{"formula": "sodium lithium sulfide NaLiS", "sg": "P4/nmm", "xc": "r2SCAN", "atomic volume [Å³ per atom]": 17.4}
{"formula": "rubidium copper sulfide RbCu2S3", "sg": "C2/m", "xc": "r²SCANh", "atomic volume [Å³ per atom]": 25.5}
{"formula": "yttrium thorium cobalt boride YThCo4B4", "sg": "P4/mmm", "xc": "r2SCAN", "atomic volume [Å³ per atom]": 12.2}
{"formula": "tin germanide SnGe7", "sg": "P-43m", "xc": "r2SCAN", "atomic volume [Å³ per atom]": 24.4}
{"formula": "cesium lithium thallium fluoride Cs2LiTlF6", "sg": "Fm-3m", "xc": "r2SCAN", "atomic volume [Å³ per atom]": 16.8}
{"formula": "intermetallic PdBe5", "sg": "F-43m", "xc": "r2SCAN", "atomic volume [Å³ per atom]": 8.9}
{"formula": "intermetallic Mn6Fe7", "sg": "C2/m", "xc": "r2SCAN", "atomic volume [Å³ per atom]": 12.6}
{"formula": "Sc2SiSe", "sg": "I4_1/amd", "xc": "r²SCAN+rVV10", "atomic volume [Å³ per atom]": 20.3}
{"formula": "CuMgInTe3", "sg": "Cm", "xc": "r²SCAN+rVV10", "atomic volume [Å³ per atom]": 31.1}
{"formula": "Be2PN3", "sg": "Cmc2_1", "xc": "r2SCAN", "atomic volume [Å³ per atom]": 7.8}
{"formula": "CdAl4As4S", "sg": "R3m", "xc": "r2SCAN", "atomic volume [Å³ per atom]": 23.3}
{"formula": "La3Mn2S6Cl", "sg": "P2_1", "xc": "r2SCAN", "atomic volume [Å³ per atom]": 24.0}
{"formula": "SrAg4Sb2", "sg": "R-3m", "xc": "r2SCAN", "atomic volume [Å³ per atom]": 23.6, "expt.": "volume = 23.19 Å³/atom (295 K, diffraction)"}
{"formula": "Ca3V2Si4O14", "sg": "C2/c", "xc": "r²SCAN+U", "atomic volume [Å³ per atom]": 11.8}
{"formula": "Cs3OCl", "sg": "P6_3/mmc", "xc": "r2SCAN", "atomic volume [Å³ per atom]": 36.3, "expt.": "Cs3OCl (Pnma): volume = 34.30 Å³/atom (diffraction)"}
{"formula": "α-zirconium monosilicide", "xc": "r2SCAN", "atomic volume [Å³ per atom]": 17.7, "expt.": "volume = 17.41 Å³/atom (diffraction)"}